First-principles data

crystal & symmetry & system & theory & result & measured \\
\hline
ZrTiSi2 & P2_1/m & under biaxial strain of +2% in the (100) plane & SevenNet-0 (machine-learned potential) & cell volume per atom 16.8 A^3/atom & - \\
WMoS4 & P-6m2 & -2% uniaxial deformation along [11-20] & GW (G₀W₀@PBE) & calculated band gap 1.24 eV & unstrained WMoS4 (alloy, P63/mmc): band gap = 1.4 eV (photoluminescence at ambient conditions) \\